## SO2 (Aea2)
LDA results
directional harmonic mean hole mass ⟨1/m_h*⟩⁻¹: 1.890 m0

## MgAgInSe2S (P1), P1 configuration, 50% heteroatomic pairs
HSE06 results
energy difference ΔE with respect to the Cm ordered configuration: -12.34 meV per atom

## Pb4Sn2Se5Te (P3m1)
PET-OMAD-S (machine-learned potential) results
elastic modulus C44: 41.57 GPa
Poisson's ratio (Voigt–Reuss–Hill average): 0.292
v_L (polycrystal): 3.161 km s⁻¹
S-wave velocity of the polycrystalline material: 1.713 km s⁻¹
θ_D from elastic constants: 186.3 K

## Sr3PtAl2InSi2 (Amm2)
r2SCAN results
atomic volume: 23 Å3/atom

## Ag5SbS4 (C2/m)
PBEsol results
atomic volume: 19 Å3/atom
measured: Ag5SbS4 (Cmc21): volume = 20.80 Å³/atom (diffraction)

## CHBr3 (P63), at 3 GPa
GLLB-SC results
remark: doubtful
directional harmonic mean hole mass ⟨1/m_h*⟩⁻¹: 1.106 m0

## Be2SSe (I-42d), (100) biaxial strain, ε = -3%
HSE06 results
atomic volume: 15 Å3/atom

## vacancy-ordered double perovskite Rb2SeBr6 (Fm-3m), at 2 GPa
HSE06 results
electron effective mass m*: 0.32 m0

## PbHg2S2Se (Cmc2_1)
PET-OMat-S (machine-learned potential) results
heat of formation: -0.2 eV atom⁻¹

## monoclinic Cu2GeS3 (Cc)
B3LYP results
calculated E_g^dir: 1.673 eV
measured: band gap = 1.59 eV (exciton photoluminescence)

## Nb2RuTi3 (P6_3/mmc)
HSE06 results
lowest zone-centre optic mode frequency (negative when imaginary): 124.0 1/cm

## Np2Pt2In (P4/mbm)
PBEsol+SOC results
remark: not the ground state
near-Fermi-level density of states (DOS, window half-width ≈ 0.2 eV): 2.411 states/eV per atom
maximum spin magnetic moment on a single atom: 3.020 μ_B
maximum absolute site-resolved orbital moment m_orb: 3.188 μ_B

## SnGe3Si6 (Imm2)
MACE-MPA-0 (machine-learned potential) results
remark: without LO-TO splitting
highest phonon wavenumber at q = 0 (without LO–TO splitting): 398 1/cm

## Rb3NaAg2Bi2 (Pm)
PET-OMat-S (machine-learned potential) results
lowest zone-centre optic mode frequency (negative when imaginary): 34.63 1/cm

## PbBiPO6 (P312), keeping the BaBiPO6 lattice
PBEsol results
calculated E_g^dir: 1.408 eV

## CoTeBr (P2_1/m)
B3LYP results
calculated E_g^dir: 2.140 eV